Simulation summary

AlInZnO4 [R3m], neutral Al vacancy, supercell of 49 atoms
functional: PBE
total spin moment ms of the cell: 3 Bohr magnetons
maximum atom-resolved spin moment: 0.322 Bohr magnetons

MoCrCa2O8 [I-4m2]
functional: PBEsol+U
remark: doubtful
hole effective mass (harmonic mean over directions): 7.468 m0

Ni3Pt5CoFe3 [P2/m], Al replacing Fe (next to 2 Co, 4 Ni and 6 Pt), 16.7% Al-doped
functional: PBE
DOS within ~0.4 eV of EF: 0.815 states/eV per atom
electron spin polarization in an energy window around EF: -40.98 %
total spin moment ms of the cell: 26.36 Bohr magnetons
maximum atom-resolved spin moment: 3.175 Bohr magnetons

Mn2FeO6 [Cmce]
functional: PBE+D3(BJ)
remark: not the ground state
total magnetic moment per atom: 0.9 μ_B/atom

FeB-type TiSi [Pnma], (100) surface, 16.1 Å film
functional: PBEsol
nearest-neighbor distance averaged over all atoms: 2.455 Å
z_max − z_min of the slab's atomic positions: 14.57 Å
shortest interatomic distance d_min: 2.369 Å

zinc blende SiGe
functional: PBEsol
aggregate compressional wave velocity VP: 6.341 km s⁻¹
polycrystalline shear wave velocity: 3.800 km s⁻¹
Debye temperature (elastic): 450.5 K

zinc-blende InAs [F-43m], Mg substituting for In, 25% Mg
functional: PBE
cell parameter a: 6.135 Å
mean dopant–neighbour distance over the 4 closest atoms: 2.625 Å
relative variation of the volume per atom: -1.853 %

PdPt2 [P-3m1], neutral Pt-on-Pd antisite, supercell of 27 atoms
functional: PBE
mean outward relaxation of the nearest neighbours around the defect: 0.001 Å
maximum change in position of a host atom: 0.007 Å

MoVSTe3 [P3m1], I replacing Te (site 2 of 3), 1/12 substitution
functional: LDA
DOS within ~0.4 eV of EF: 0.417 states/eV per atom
electron spin polarization in an energy window around EF: -20.85 %
total spin moment ms of the cell: 2.665 Bohr magnetons
maximum atom-resolved spin moment: 0.625 Bohr magnetons

L21-AlNi2Ti
functional: PBE
cell parameter a: 5.898 Å
ρ: 6.223 g/cm^3
nearest-neighbor distance averaged over all atoms: 2.554 Å
shortest interatomic distance d_min: 2.554 Å
experimental value: a = 5.86 Å (L2_1), density 6.38 g/cm³ (DO3)

1T-TiSe2 [P-3m1], neutral Se interstitial, 27-atom cell
functional: PBE+D3(BJ)
maximum change in position of a host atom: 0.379 Å

HfNbN2 [C2/m], (010) surface, 7.7 Å film
functional: PW91
remark: doubtful: it includes the strain energy of another functional's geometry
surface energy per unit area: 2.6 J m⁻²

Sr2BN2Br [R-3m], neutral N vacancy, supercell of 24 atoms
functional: LDA
total spin moment ms of the cell: 0.911 Bohr magnetons
maximum atom-resolved spin moment: 0.051 Bohr magnetons

C11b CuHf2, neutral Cu-on-Hf antisite, biaxially strained by -1% in the (001) plane, cell of 27 atoms
functional: PBEsol
DOS within ~0.4 eV of EF: 0.701 states/eV per atom

SnSi4C5 [P3m1]
functional: PBE
c13: 54.64 GPa
c33: 471.3 GPa
c44: 123.4 GPa

MoTi(0 1 0) slab [Cmmm], t_film = 7.0 Å
functional: r2SCAN
DOS within ~0.2 eV of EF: 1.146 states/eV per atom

Ba2HfZrS6 [P21/c]
functional: r2SCAN
average distance from Zr to its 6 nearest neighbors: 2.551 Å
average distance from Hf to its 6 nearest neighbors: 2.524 Å

CdSe, (10-10)-oriented slab, ~15 Å thick
functional: RPBE
E_vac − E_VBM: 5.6 eV

Al2PAs [R3m], (11-20) surface, 7.9 Å film
functional: PET-OMat-S (machine-learned potential)
surface energy per unit area: 0.8 J m⁻²

Mg3H2Cl4(1 0 0) slab [I4/mmm], t_film = 3.6 Å
functional: HSE06@PBE
calculated VBM–CBM gap: 5.4 eV

cubic BAs [F-43m]
functional: PBE
VRH shear modulus G: 124.9 GPa
aggregate Young's modulus Y (VRH): 284.8 GPa
c11: 266.3 GPa
c12: 64.73 GPa
c44: 144.1 GPa
Poisson's ratio from the Hill-averaged bulk and shear moduli: 0.140
experimental value: shear modulus 128 GPa (zincblende, single crystal, averaged), Young's modulus 388 GPa (cubic, single crystal), C11 285 GPa (cubic, single crystal, 298 K), C12 79.5 GPa (cubic, single crystal, 298 K), C44 173 GPa (single crystal, 295 K, picosecond interferometry), Poisson's ratio 0.22 (cubic)

ScN [I4/mmm], biaxially strained by -3% in the (001) plane
functional: PBE
cell parameter a: 3.094 Å
cell parameter along the c axis: 4.601 Å

BSb, Ge substituting for B in a sheet, 1 in 16
functional: PW91
total spin moment ms of the cell: 1 Bohr magnetons
maximum atom-resolved spin moment: 0.061 Bohr magnetons

SiO2 [I-4m2], Ag replacing Si (site 1 of 2), 20% Ag-doped
functional: PBEsol
total spin moment ms of the cell: 1 Bohr magnetons
maximum atom-resolved spin moment: 0.312 Bohr magnetons